Computed values

Formula; Symmetry; Case; Theory; Result; experiment
Pt2 S3; R-3m; -; r2SCAN+D4; formation energy per atom -0.40 eV/atom; -
U3Si5; P-62m; no spin; r2SCAN; "crystal density 9.90 g cm⁻³; cohesive energy 5.18 eV/atom; D(EF) 1.822 per eV per atom"; U3Si5 (hexagonal, P6/mmm): density 9.25 g/cm³
cubic Sc2O3; Ia-3; -; r2SCAN; "crystal density 3.85 g cm⁻³; cohesive energy 7.17 eV/atom"; density 3.864 g/cm³ (powder, given as specific gravity), cohesive energy 7.03 eV per atom (with the zero-point motion left in, extrapolated to 0 K, from enthalpies of formation and atomisation)
Ag1 P1 S1; I-4; -; HSE06; calculated energy gap 2.18 eV; -
ordered In0.2Al0.8Sb; Imm2; V_Al^×; r2SCAN+rVV10; change in net magnetic moment per vacancy 0.79 μ_B; -
Cd1 F48 Ir7 Mg8; R-3; -; r2SCAN; "G-modulus 24 GPa; Young's modulus 57 GPa"; -
Co1 Ni3 Si4; Pm; -; r2SCAN; formation energy per atom -0.47 eV/atom; -
Mg1 O4 Se1; Cmcm; (112) surface plane; r2SCAN+rVV10; ionisation energy 8.11 eV; -